DFT results

ZrSnSe4, neutral Se-on-Sn antisite in a sheet, 36-atom cell by r2SCAN -> ionization energy 6.2 eV
(1 0 0)-oriented BaFe<sub>2</sub>S<sub>4</sub> surface (space group No. 87), 3.6 Å film by PET-OMat-S (machine-learned potential) -> E<sub>surf</sub> 0.2 J/m²
In<sub>2</sub>GaAs<sub>3</sub> (space group No. 8), Ga<sub>As</sub><sup>×</sup> (next to 2 Ga and 2 In), under -1% of biaxial strain in the (001) plane, 30-atom cell by PBE -> mean radial displacement of the defect's first coordination shell (positive outward) -0.010 angstrom, maximum atomic displacement in the host lattice 0.072 angstrom
TiSnTe<sub>2</sub>Se<sub>2</sub>, 2D sheet by PBE (remark: doubtful: the cell's symmetry or starting geometry may have kept it from a lower structure) -> work function φ 5.4 eV
ordered Li<sub>4</sub>PBr<sub>0.5</sub>Cl<sub>0.5</sub> (space group No. 10) by HSE06 -> calculated max. energy gap near E<sub>F</sub> 1.587 eV, calculated E<sub>LUMO</sub> − E<sub>HOMO</sub> 1.587 eV
(1 1 0)-oriented TiCo<sub>2</sub>Al surface (space group No. 123), 8.3 Å film by PBEsol -> mean nearest-neighbor separation 2.429 angstrom, film thickness measured between the outermost atomic centers 6.442 angstrom, min. internuclear distance 2.353 angstrom
Hf<sub>2</sub>ZrSnO<sub>8</sub> (space group No. 47) by PBEsol -> polycrystalline longitudinal elastic wave velocity v<sub>l</sub> 6.683 km s⁻¹, transverse elastic wave velocity in the polycrystal 3.569 km s⁻¹, θ<sub>D</sub>^el 512.4 K
MgHfTiO<sub>5</sub> (space group No. 38) by MACE-MPA-0+D3(BJ) (machine-learned potential) -> Hill shear modulus 66.60 GPa, VRH Young's modulus 173.8 GPa, largest normal-mode wavenumber at the simulation cell's Brillouin-zone center 730.7 cm-1, VRH Poisson's ratio 0.304, polycrystalline longitudinal elastic wave velocity v<sub>l</sub> 6.544 km s⁻¹, transverse elastic wave velocity in the polycrystal 3.469 km s⁻¹
(11-20)-oriented ordered Cd<sub>0.5</sub>Hg<sub>0.5</sub>S<sub>0.5</sub>Se<sub>0.5</sub> surface (space group No. 160), 8.6 Å film by HSE06+D3(BJ) -> electron affinity 4.3 eV
(1 0 0)-oriented PdNiSi<sub>2</sub> surface (space group No. 31), 5.1 Å film by SevenNet-l3i5 (machine-learned potential) -> E<sub>surf</sub> 1.4 J/m²
ordered MoTe<sub>0.5</sub>S<sub>1.5</sub> (space group No. 8) by PBE0@PBE -> calculated band gap 1.7 eV
LuLaPt2Bi2 (space group R3m), neutral La-on-Pt antisite (next to 4 Bi, 1 La and 3 Lu), 24-atom cell, from the pure elements by PET-OMat-S (machine-learned potential) -> E<sub>f</sub> 4.6 eV
ZrTa2C3 (space group P-3m1), (10-10) surface, 8.3 Å film by PBEsol -> E<sub>surf</sub> 4.0 J/m²
(10-10)-oriented ordered Sc<sub>0.5</sub>Ga<sub>0.5</sub>N surface (space group No. 166), 3.6 Å film by PBEsol -> electron affinity 3.5 eV
(11-20)-oriented Ni<sub>2</sub>Ge surface (space group No. 194), 4.0 Å film by PW91 -> work function φ 4.6 eV
Y4As2S3 (space group P-6m2) by LDA -> volume per atom 24 A^3/atom
NbMo (space group No. 65) by PET-MAD-S 1.6 (machine-learned potential) -> ΔH<sub>f</sub> 0.0 eV per atom
PbSi<sub>2</sub>Ge<sub>3</sub> (space group No. 44) by PBEsol -> ΔH<sub>f</sub> 0.1 eV per atom
CdCl<sub>2</sub> (space group No. 166) by PBEsol+D3(BJ) -> volume per atom 23 A^3/atom; vs measured: volume 24.94 Å³/atom (diffraction)
Ta<sub>12</sub>S<sub>12</sub>AsSe<sub>11</sub> (space group No. 157) by PBE+D3(BJ) -> lattice parameter along the a axis 5.826 angstrom, unit-cell edge length c 23.93 angstrom
MnO (space group No. 166), V<sub>O</sub><sup>×</sup>, 28-atom cell, Mn-rich by r2SCAN+rVV10 -> E<sub>f</sub> 1.1 eV
(1 0 0)-oriented ordered In<sub>0.5</sub>Ga<sub>0.5</sub>P surface (space group No. 31), 8.0 Å film by PBE+D3(BJ) -> electron affinity 3.9 eV
Ta2NbWO8 (space group P-1) by r2SCAN -> electronic density of states near the Fermi level (within about 0.4 eV) 0.399 states/eV per atom
(11-20)-oriented GaAlNAs surface (space group No. 156), 7.2 Å film by rSCAN -> electron affinity 4.6 eV